Simulation summary

* HfWFe2 (space group P4/mmm): SevenNet-l3i5 (machine-learned potential) shear modulus (VRH average) 42.36 GPa, E_VRH 118.3 GPa, polycrystalline Poisson's ratio ν (Hill average) 0.397, aggregate compressional wave velocity V_P 4.289 km s⁻¹, transverse sound velocity v_t of the polycrystalline aggregate 1.774 km s⁻¹, θ_D from the mean sound velocity 244.4 K
* SiGe (space group Pmma): PET-OMat-S (machine-learned potential) shear modulus (VRH average) 52.19 GPa, E_VRH 126.2 GPa, polycrystalline Poisson's ratio ν (Hill average) 0.209, Vickers hardness (empirical model) 7.881 GPa, aggregate compressional wave velocity V_P 6.099 km s⁻¹, transverse sound velocity v_t of the polycrystalline aggregate 3.701 km s⁻¹
* BeCd3S3Se (space group P3m1, trigonal): PET-MAD-S 1.6 (machine-learned potential) shear modulus (VRH average) 12.77 GPa, E_VRH 35.77 GPa, elastic constant C11 67.62 GPa, elastic constant C12 54.26 GPa, elastic constant C13 45.13 GPa, elastic constant C33 127.8 GPa
* AsCaCr2P (space group I4mm, tetragonal): MACE-MPA-0 (machine-learned potential) (remark: doubtful: it relaxed to a cell whose proportions differ from the given one's by over 8%) shear modulus (VRH average) 24.62 GPa, E_VRH 64.97 GPa, elastic constant C11 126.2 GPa, elastic constant C12 42.20 GPa, elastic constant C13 48.62 GPa, elastic constant C33 56.01 GPa
* HfMoSi6Zr (space group P2, monoclinic): MACE-MPA-0 (machine-learned potential) shear modulus (VRH average) 99.09 GPa, E_VRH 252.2 GPa, polycrystalline Poisson's ratio ν (Hill average) 0.273, aggregate compressional wave velocity V_P 7.020 km s⁻¹, transverse sound velocity v_t of the polycrystalline aggregate 3.925 km s⁻¹, θ_D from the mean sound velocity 523.7 K
* rhombohedral perovskite potassium niobium oxide: r2SCAN shear modulus (VRH average) 46.71 GPa, E_VRH 124.7 GPa, elastic constant C11 237.8 GPa, elastic constant C12 88.44 GPa, elastic constant C13 62.72 GPa, elastic constant C33 233.7 GPa
* cubic mercury(II) fluoride: LDA+U shear modulus (VRH average) 21.03 GPa, E_VRH 59.61 GPa, elastic constant C11 171.0 GPa, elastic constant C12 93.98 GPa, elastic constant C44 13.69 GPa
* SiGeO4 (space group Cmmm): rigid-ion Morse (force field) shear modulus (VRH average) 150.4 GPa, E_VRH 385.6 GPa, polycrystalline Poisson's ratio ν (Hill average) 0.282, aggregate compressional wave velocity V_P 9.816 km s⁻¹, transverse sound velocity v_t of the polycrystalline aggregate 5.409 km s⁻¹, θ_D from the mean sound velocity 867.1 K
* C3Si2Sn (space group I-4m2, tetragonal): PET-OMat-S (machine-learned potential) shear modulus (VRH average) 134.9 GPa, E_VRH 321.7 GPa, elastic constant C11 387.4 GPa, elastic constant C12 26.34 GPa, elastic constant C13 109.7 GPa, elastic constant C33 299.8 GPa
* Ge2S3Se (space group P3m1): r2SCAN+D3(BJ) (remark: doubtful: the cell is unstable against strain in DFT) shear modulus (VRH average) 26.60 GPa, E_VRH 65.78 GPa, elastic constant C11 163.1 GPa, elastic constant C12 45.74 GPa, elastic constant C13 10.49 GPa, elastic constant C33 32.75 GPa
* GeMg2O6Ti (space group R3, rhombohedral): MACE-MPA-0 (machine-learned potential) shear modulus (VRH average) 82.34 GPa, E_VRH 210.4 GPa, elastic constant C11 311.5 GPa, elastic constant C12 128.8 GPa, elastic constant C13 76.36 GPa, elastic constant C33 252.3 GPa
* Ba2O6SnTa (space group P4/mmm, tetragonal): PBEsol shear modulus (VRH average) 80.72 GPa, E_VRH 201.9 GPa, elastic constant C11 297.8 GPa, elastic constant C12 84.08 GPa, elastic constant C13 66.03 GPa, elastic constant C33 207.4 GPa
* B3AlP4 (space group P-4m2): PBEsol shear modulus (VRH average) 105.1 GPa, E_VRH 252.2 GPa, elastic constant C11 298.0 GPa, elastic constant C12 32.13 GPa, elastic constant C13 78.05 GPa
* Bi3Lu4P (space group Pm-3m, cubic): PET-MAD-S 1.6 (machine-learned potential) shear modulus (VRH average) 38.40 GPa, E_VRH 95.74 GPa, elastic constant C11 155.8 GPa, elastic constant C12 16.54 GPa, elastic constant C44 25.20 GPa, polycrystalline Poisson's ratio ν (Hill average) 0.247
* Al6P5N (space group P31m): GFN1-xTB (tight binding) shear modulus (VRH average) 36.23 GPa, E_VRH 93.13 GPa, elastic constant C11 124.1 GPa, elastic constant C12 54.05 GPa, elastic constant C13 37.77 GPa, elastic constant C33 143.8 GPa
* YScAl2N4 (space group P2/m): SevenNet-0 (machine-learned potential) shear modulus (VRH average) 84.96 GPa, E_VRH 226.6 GPa
* Cs2AuPCl6 (space group P4/mmm): PBEsol shear modulus (VRH average) 14.50 GPa, E_VRH 37.68 GPa, elastic constant C11 78.97 GPa, elastic constant C12 31.55 GPa, elastic constant C13 14.90 GPa, elastic constant C33 33.60 GPa
* wurtzite InAs (space group P63mc): PBE shear modulus (VRH average) 24.75 GPa, E_VRH 63.65 GPa, elastic constant C11 85.29 GPa, elastic constant C12 36.30 GPa, elastic constant C13 25.90 GPa, elastic constant C33 99.36 GPa [expt.: InAs (F-43m): shear modulus 29.5 GPa (isotropic average of measured elastic constants), Young's modulus 74 GPa]
* SSeZr (space group P3m1, trigonal): PET-OMat-S+D3(BJ) (machine-learned potential) shear modulus (VRH average) 27.08 GPa, E_VRH 66.41 GPa, elastic constant C11 122.0 GPa, elastic constant C12 29.66 GPa, elastic constant C13 13.06 GPa, elastic constant C33 48.86 GPa
* HfGeO4 (space group I41md): SevenNet-l3i5 (machine-learned potential) shear modulus (VRH average) 95.95 GPa, E_VRH 248.0 GPa, elastic constant C11 383.8 GPa, elastic constant C12 21.20 GPa, elastic constant C13 147.2 GPa, elastic constant C33 439.4 GPa
* Ba2BiO6V (space group I4/m, tetragonal): PET-OMat-S (machine-learned potential) shear modulus (VRH average) 43.34 GPa, E_VRH 116.5 GPa, elastic constant C11 189.7 GPa, elastic constant C12 92.58 GPa, elastic constant C13 84.28 GPa, elastic constant C33 222.9 GPa
* ZrTiS2Se2 (space group P3m1): LDA (remark: doubtful) shear modulus (VRH average) 25.97 GPa, E_VRH 65.52 GPa, elastic constant C11 122.9 GPa, elastic constant C12 30.33 GPa, elastic constant C13 18.16 GPa, elastic constant C33 60.34 GPa
* InN3ScY (space group P-3m1, trigonal), P-3m1 order with 33% unlike pairs: PET-OMat-S (machine-learned potential) shear modulus (VRH average) 93.11 GPa, E_VRH 234.6 GPa, highest phonon frequency at q = 0 for the cell used in the calculation 575.5 cm-1, relative energy vs. P3m1 ordering -0.153 meV per atom
* wurtzite AlN (space group P63mc): PET-MAD-S 1.6 (machine-learned potential) shear modulus (VRH average) 126.9 GPa, E_VRH 312.2 GPa, elastic constant C11 380.2 GPa, elastic constant C12 118.2 GPa, elastic constant C13 95.08 GPa, elastic constant C33 360.8 GPa [expt.: shear modulus 131 GPa (ceramic, average over several tests, plate impact tests), Young's modulus 330 GPa (substrate ceramic), C11 410 GPa (wurtzite, 300 K), C12 140 GPa (wurtzite, 300 K), C13 99 GPa (wurtzite, 298 K), C33 389 GPa (wurtzite, 298 K)]
* Fe2Pd3Pt3 (space group P4mm, tetragonal): EAM (force field) shear modulus (VRH average) 70.43 GPa, E_VRH 191.8 GPa, elastic constant C11 291.1 GPa, elastic constant C12 202.7 GPa, elastic constant C13 200.3 GPa, elastic constant C33 287.5 GPa
* ZnO (space group R-3m), on the lattice of NiO: PBEsol shear modulus (VRH average) 96.78 GPa, E_VRH 262.3 GPa, elastic constant C11 425.1 GPa, elastic constant C12 233.9 GPa, elastic constant C13 246.9 GPa, elastic constant C33 408.2 GPa [expt.: unstrained ZnO (P63mc): Young's modulus 123.5 GPa (bulk reference value, conventional grain size); unstrained ZnO (wurtzite, P63mc): shear modulus 45 GPa]
* Ga5InSb6 (space group P3m1, trigonal): PET-MAD-S 1.6 (machine-learned potential) shear modulus (VRH average) 26.51 GPa, E_VRH 66.85 GPa, elastic constant C11 86.08 GPa, elastic constant C12 28.29 GPa, elastic constant C13 23.81 GPa, elastic constant C33 95.60 GPa
* Cd2HgTe3 (space group Imm2): PBE shear modulus (VRH average) 12.75 GPa, E_VRH 34.07 GPa, polycrystalline Poisson's ratio ν (Hill average) 0.336, aggregate compressional wave velocity V_P 2.902 km s⁻¹, transverse sound velocity v_t of the polycrystalline aggregate 1.442 km s⁻¹, θ_D from the mean sound velocity 145.3 K
* 2H-gallium(II) sulfide: PBE+D3(BJ) shear modulus (VRH average) 21.39 GPa, E_VRH 53.35 GPa, elastic constant C11 109.9 GPa, elastic constant C12 29.66 GPa, elastic constant C13 10.73 GPa [expt.: C11 157 GPa (β, single crystal, Brillouin scattering), C12 33 GPa, C13 15 GPa (295 K, ultrasound)]
* C6Si5Ta (space group P3m1, trigonal): PET-OMat-S (machine-learned potential) shear modulus (VRH average) 131.1 GPa, E_VRH 323.3 GPa, elastic constant C11 422.6 GPa, elastic constant C12 100.3 GPa, elastic constant C13 75.31 GPa, elastic constant C33 473.9 GPa
* In2PSb (space group P-4m2): PET-MAD-S 1.6 (machine-learned potential) shear modulus (VRH average) 25.01 GPa, E_VRH 64.79 GPa, elastic constant C11 92.02 GPa, elastic constant C12 24.56 GPa, elastic constant C13 41.95 GPa, elastic constant C33 74.31 GPa
* In2N5Sc2Y (space group Immm, orthorhombic): MACE-MPA-0+D3(BJ) (machine-learned potential) shear modulus (VRH average) 119.7 GPa, E_VRH 295.0 GPa, polycrystalline Poisson's ratio ν (Hill average) 0.232, aggregate compressional wave velocity V_P 7.330 km s⁻¹, transverse sound velocity v_t of the polycrystalline aggregate 4.329 km s⁻¹, θ_D from the mean sound velocity 616.3 K